{"compound": "PtSiCSn", "space_group": "P3m1, No. 156", "system": "(0001) plane strained biaxially by +0.75%", "method": "rev-vdW-DF2", "cell parameter a [Å]": 3.289, "c [Å]": 14.03, "calculated density [g/cm3]": 8.940, "average distance from each atom to its closest neighbor [Å]": 2.142, "shortest bond length from Sn to its first coordination sphere [Å]": 2.156, "first-shell Sn bond distance (max.) [Å]": 2.220}
{"compound": "HfZrCl8", "space_group": "P2", "system": "at 8 GPa", "method": "PBE+D3(BJ)", "cell parameter a [Å]": 5.814, "b [Å]": 6.662, "c [Å]": 5.763, "calculated density [g/cm3]": 4.349, "average distance from each atom to its closest neighbor [Å]": 2.354, "shortest bond length from Zr to its first coordination sphere [Å]": 2.291}
{"compound": "Si4CGe3", "space_group": "Pm, No. 6", "system": "under uniaxial strain of +1.2% in the [001] direction", "method": "DFT (PBE)", "cell parameter a [Å]": 6.490, "b [Å]": 3.761, "c [Å]": 12.51, "calculated density [g/cm3]": 3.723, "average distance from each atom to its closest neighbor [Å]": 2.214, "shortest bond length from C to its first coordination sphere [Å]": 1.937}
{"compound": "Sn4S5Se3", "space_group": "Cm", "system": "+1.6% uniaxial strain along [100]", "method": "DFT (PBEsol)", "cell parameter a [Å]": 12.97, "b [Å]": 7.516, "c [Å]": 7.379, "calculated density [g/cm3]": 4.909, "average distance from each atom to its closest neighbor [Å]": 2.610, "shortest bond length from Sn to its first coordination sphere [Å]": 2.579}
{"compound": "HfSeTe", "space_group": "P3m1, No. 156", "method": "PBE+D3(BJ)", "cell parameter a [Å]": 3.792, "c [Å]": 6.374, "calculated density [g/cm3]": 8.054, "average distance from each atom to its closest neighbor [Å]": 2.733}
{"compound": "In3AlGa2P3As3", "space_group": "P31m, No. 157", "system": "(0001) plane strained biaxially by -1%", "method": "DFT (PBE)", "cell parameter a [Å]": 7.055, "c [Å]": 13.72, "calculated density [g/cm3]": 4.654, "average distance from each atom to its closest neighbor [Å]": 2.494, "shortest bond length from P to its first coordination sphere [Å]": 2.453, "first-shell P bond distance (max.) [Å]": 2.582}
{"compound": "orthorhombic NiGe", "space_group": "Pnma", "method": "DFT (PBE)", "cell parameter a [Å]": 5.393, "b [Å]": 3.486, "c [Å]": 5.842, "calculated density [g/cm3]": 7.944, "average distance from each atom to its closest neighbor [Å]": 2.353, "measured": "a = 5.4, b = 3.45, c = 5.85 Å (powder, X-ray diffraction, on the paper's own axes)"}
{"compound": "Be12V", "space_group": "I4/mmm", "system": "+1% biaxial strain in the (001) plane", "method": "DFT (PBEsol)", "cell parameter a [Å]": 7.291, "c [Å]": 4.137, "calculated density [g/cm3]": 2.403, "average distance from each atom to its closest neighbor [Å]": 2.161, "shortest bond length from V to its first coordination sphere [Å]": 2.544, "first-shell V bond distance (max.) [Å]": 2.777, "measured": "unstrained Be12V (I4/mmm): a = 7.251, c = 4.186 Å (X-ray diffraction), density = 2.367 g/cm³ (X-ray density)"}
{"compound": "TaWS4 (tantalum tungsten sulfide)", "space_group": "P-6m2, No. 187", "system": "(0001) plane strained biaxially by +0.5%", "method": "PBE+D3(BJ)", "cell parameter a [Å]": 3.244, "c [Å]": 12.02, "calculated density [g/cm3]": 7.471, "average distance from each atom to its closest neighbor [Å]": 2.440, "shortest bond length from Ta to its first coordination sphere [Å]": 2.454, "first-shell Ta bond distance (max.) [Å]": 2.454}
{"compound": "intermetallic AgCu2Sn", "space_group": "P-6m2, No. 187", "system": "(0001) plane strained biaxially by -0.8%", "method": "r2SCAN meta-GGA", "cell parameter a [Å]": 4.084, "c [Å]": 4.877, "calculated density [g/cm3]": 8.335, "average distance from each atom to its closest neighbor [Å]": 2.544, "shortest bond length from Cu to its first coordination sphere [Å]": 2.433, "first-shell Cu bond distance (max.) [Å]": 2.656}
{"compound": "Co2Cu2AlGaAs2", "space_group": "Pm", "system": "+2.4% biaxial strain in the (100) plane", "method": "DFT (PBE)", "cell parameter a [Å]": 5.598, "b [Å]": 3.424, "c [Å]": 5.997, "calculated density [g/cm3]": 7.099, "average distance from each atom to its closest neighbor [Å]": 2.367, "shortest bond length from Ga to its first coordination sphere [Å]": 2.381}
{"compound": "Ga2NAs", "space_group": "P3m1, No. 156", "method": "DFT (PBE)", "cell parameter a [Å]": 3.627, "c [Å]": 6.097, "calculated density [g/cm3]": 5.460, "average distance from each atom to its closest neighbor [Å]": 2.118}
{"compound": "V", "space_group": "Im-3m", "system": "at 5 GPa", "method": "DFT (PBE)", "cell parameter a [Å]": 2.970, "calculated density [g/cm3]": 6.455, "average distance from each atom to its closest neighbor [Å]": 2.573, "shortest bond length from V to its first coordination sphere [Å]": 2.573, "first-shell V bond distance (max.) [Å]": 2.573, "dilatation ΔV/V [%]": -2.576, "measured": "V (Im-3m) at ambient pressure: a = 3.027 Å (298 K); V (bcc, Im-3m) at ambient pressure: density = 6.09 g/cm³ (293 K)"}
{"compound": "Pb2SSe", "space_group": "R-3m", "method": "DFT (PBEsol)", "cell parameter a [Å]": 4.244, "c [Å]": 20.79, "calculated density [g/cm3]": 8.073, "average distance from each atom to its closest neighbor [Å]": 2.982, "shortest bond length from S to its first coordination sphere [Å]": 2.962, "first-shell S bond distance (max.) [Å]": 2.962}
{"compound": "L12 Ni3Fe", "space_group": "Pm-3m, No. 221", "method": "DFT (PBEsol)", "cell parameter a [Å]": 3.487, "calculated density [g/cm3]": 9.087, "average distance from each atom to its closest neighbor [Å]": 2.465, "shortest bond length from Fe to its first coordination sphere [Å]": 2.465, "first-shell Fe bond distance (max.) [Å]": 2.465, "measured": "a = 3.55 Å (cP4)"}
{"compound": "Hf5SnN6", "space_group": "C2/m", "system": "+2.4% biaxial strain in the (010) plane", "method": "DFT (PBEsol)", "cell parameter a [Å]": 5.765, "b [Å]": 9.515, "c [Å]": 5.769, "calculated density [g/cm3]": 12.18, "average distance from each atom to its closest neighbor [Å]": 2.237, "shortest bond length from Hf to its first coordination sphere [Å]": 2.193}
{"compound": "CdZnSSe", "space_group": "P3m1, No. 156", "method": "DFT (PBEsol)", "cell parameter a [Å]": 4.016, "c [Å]": 20.19, "calculated density [g/cm3]": 5.101, "average distance from each atom to its closest neighbor [Å]": 2.449, "shortest bond length from Zn to its first coordination sphere [Å]": 2.326, "first-shell Zn bond distance (max.) [Å]": 2.436}
{"compound": "InGaSeTe", "space_group": "R3m", "method": "PBE+D3(BJ)", "cell parameter a [Å]": 4.060, "c [Å]": 24.85, "calculated density [g/cm3]": 5.491, "average distance from each atom to its closest neighbor [Å]": 2.647}
{"compound": "intermetallic InCuAu2Sn2", "space_group": "Immm, No. 71", "method": "DFT (PBEsol)", "cell parameter a [Å]": 3.391, "b [Å]": 4.319, "c [Å]": 16.24, "calculated density [g/cm3]": 11.30, "average distance from each atom to its closest neighbor [Å]": 2.768}
{"compound": "silver metaniobate (AgNbO3)", "space_group": "Pm-3m, No. 221", "method": "r2SCAN meta-GGA", "cell parameter a [Å]": 3.961, "calculated density [g/cm3]": 6.647, "average distance from each atom to its closest neighbor [Å]": 2.145, "minimum Ag–neighbor distance d_min [Å]": 2.801, "measured": "a = 3.96 Å (cubic Pm-3m, 903 K); AgNbO3 (perovskite type): density = 6.782 g/cm³ (X-ray cell volume)"}
{"compound": "Mn3HgTe4", "space_group": "P-43m", "system": "at 2 GPa", "method": "DFT (PBEsol)", "cell parameter a [Å]": 6.207, "calculated density [g/cm3]": 6.080, "average distance from each atom to its closest neighbor [Å]": 2.672, "Mn-site bond length averaged over the 4 nearest neighbours [Å]": 2.655}
{"compound": "ordered Zr0.25Hf0.75Si", "space_group": "Pmm2, No. 25", "system": "pressure: 6 GPa", "method": "DFT (PBE)", "cell parameter a [Å]": 3.855, "b [Å]": 7.607, "c [Å]": 4.617, "calculated density [g/cm3]": 9.063, "average distance from each atom to its closest neighbor [Å]": 2.705, "shortest bond length from Si to its first coordination sphere [Å]": 2.702}
{"compound": "CoAgGaSb", "space_group": "Pmn21", "method": "DFT (PBE)", "cell parameter a [Å]": 3.812, "b [Å]": 7.081, "c [Å]": 5.205, "calculated density [g/cm3]": 8.470, "average distance from each atom to its closest neighbor [Å]": 2.534}
{"compound": "Ba2Mn2Sb3Bi", "space_group": "Immm, No. 71", "system": "(001) plane strained biaxially by +1.5%", "method": "DFT (PBE)", "cell parameter a [Å]": 4.556, "b [Å]": 4.629, "c [Å]": 24.14, "calculated density [g/cm3]": 6.255, "average distance from each atom to its closest neighbor [Å]": 3.095, "shortest bond length from Sb to its first coordination sphere [Å]": 2.749}